Benchmark for Cu5O4(AsO4)2 (P-1)

Volume. Experiment gives 11.95 Å³/atom (diffraction). Calculations give 11.57 Å³/atom with r²SCAN.